Crystal	Space group	Case	Theory	Remark	Result	experiment
ordered Pt2Ge1.5Si1.5	P-6m2	-	rSCAN	doubtful: it includes the strain energy of another functional's geometry	formation energy -0.4 eV atom⁻¹	-
HfZrSi2O8	P-4m2	-	SevenNet-0 (machine-learned potential)	-	formation energy -2.6 eV atom⁻¹	-
Zr2Ni8AgGa	R3m	-	GGA-PBE	-	density of states within about 0.4 eV of the Fermi energy 0.770 states/eV per atom	-
W6CdSiSe6	P-6	-	PET-OMAD-S (machine-learned potential)	-	formation energy -0.1 eV atom⁻¹	-
In2ScAlO6	Cm	-2% uniaxial strain along [100]	GGA-PBE	-	maximum distance from Al to its first-shell neighbors 2.273 Å; average transverse strain 0.875 %	-
cubic SrTiO3	Pm-3m	-	r²SCAN	-	formation energy -3.5 eV atom⁻¹	formation enthalpy = -1680.7 kJ/mol (298 K)
Mn5FeSn2	Amm2	+2% [010] uniaxial strain	GGA-PBEsol	-	maximum distance from Sn to its first-shell neighbors 2.741 Å; average transverse strain -0.567 %	-
ordered BiTe0.5Se0.5	P3m1	+1.5% (0001) biaxial strain	PBE+D3(BJ)	doubtful: the gap is so narrow that the bands may be crossed or inverted	calculated minimum vertical band gap 0.114 eV	-
Ge3N4	P31c	-	RPBE	-	calculated E_g 2.4 eV	-
ordered In0.5Al1.5O3	R3	+1.6% (0001) biaxial strain	HSE06@PBE	-	calculated minimum vertical band gap 5.236 eV	-
Ge2ZrTiO6	I4mm	-	r²SCAN	-	ρ 4.710 g/cm3; average distance from each atom to its closest neighbor 1.951 Å; length of lattice vector a 5.419 Å; c lattice constant 9.130 Å; average Ge-site bond length (8 nearest neighbors) 2.557 Å	-
Ag2HgV2O7	P-421m	-	PBE+U	-	formation energy -1.5 eV atom⁻¹	-
Hf2InC MAX phase	-	-	PW91	-	average volume per atom 18 Å3/atom	-
CaTi2S4	I41/amd	-	LDA	doubtful: it includes the strain energy of another functional's geometry	formation energy -1.6 eV atom⁻¹	-
Ge2PBr	-	sheet, -1.2% biaxial strain in its plane	HSE	-	E_vac − E_CBM 4.1 eV	-
CsAuBr2Cl	Cm	-	GGA-PBEsol	doubtful: the gap is so narrow that the bands may be inverted	harmonic average of the effective mass of holes over crystal directions 0.105 m_e	-
TaWMo2N2	P21/m	-	SevenNet-0 (machine-learned potential)	-	formation energy -0.5 eV atom⁻¹	-
YBaCuRuO5	P4mm	-	GGA-PBEsol	-	magnetization M 0.0 μB per atom	-
CdCo2O3	I-4m2	-	PET-OMat-S (machine-learned potential)	not the ground state	single-crystal elastic constant C44 39.31 GPa	-
Eu2Ag12As7	P-6	-	PBE+U	-	length of lattice vector a 10.77 Å; c lattice constant 4.296 Å	-
Be5Zn	P6/mmm	-	GGA-PBE	-	single-crystal elastic constant C33 280.6 GPa; single-crystal elastic constant C44 104.8 GPa; Hill-averaged Poisson ratio 0.157; longitudinal wave velocity of the polycrystalline aggregate 8.497 km/s; shear sound speed (polycrystalline) 5.420 km/s; Debye temperature derived from elastic moduli 841.1 K	-
tetragonal InTe	-	pressure: 4 GPa	revPBE	-	average volume per atom 31 Å3/atom	InTe (Fm-3m) at ambient pressure: volume = 29.22 Å³/atom (diffraction)
AlB5N6	R32	-2% (0001) biaxial strain	LAK	-	calculated minimum vertical band gap 4.697 eV	-
Mg4ZrSnO8	P2/m	-	rev-vdW-DF2	doubtful	harmonic average of the effective mass of holes over crystal directions 1.425 m_e	-